Computed values

Cr2Co3Sn2 (space group R3m) (-1% biaxial strain in the (0001) plane) was studied in PBEsol+DMFT, where its calculated band gap equals 0.00 eV.
trigonal francium rubidium sodium antimonide FrRbNaSb (space group No. 164) was studied in HSE06 hybrid DFT, where its calculated band gap equals 0.70 eV.
rhombohedral mercury tin fluoride HgSnF<sub>6</sub> (space group No. 148) (constrained to the HgVF<sub>6</sub> lattice) was studied in HSE06 hybrid DFT, where its calculated band gap equals 4.51 eV.
trigonal cesium lead indium chloride CsPbInCl<sub>6</sub> (space group No. 149) ((0001) in-plane biaxial strain of +1.5%, no out-of-plane cell relaxation) was studied in WC, where its calculated band gap equals 3.44 eV.
In the lab, Nb2Se3 (P21/m) shows a band gap of 0 eV (a metal, no gap). Within HSE06 hybrid DFT, Nb2Se3 (space group P21/m) is found to have a calculated band gap of 0.00 eV.
tetragonal Fe-Co-Mn-Ni compound Fe<sub>3</sub>CoMnNi (space group No. 99) ((001)-plane biaxial strain: +1.6%) was studied in PBEsol+DMFT, where its calculated band gap equals 0.00 eV.
Within WC, Sr2Au6Sn (space group Fm-3m) is found to have a calculated band gap of 0.00 eV.
Within SOGGA, tetragonal manganese iron cobalt carbide Mn<sub>2</sub>FeCoC<sub>4</sub> (space group No. 82) (uniaxial strain ε = -1.2% along [001]) is found to have a calculated band gap of 0.00 eV.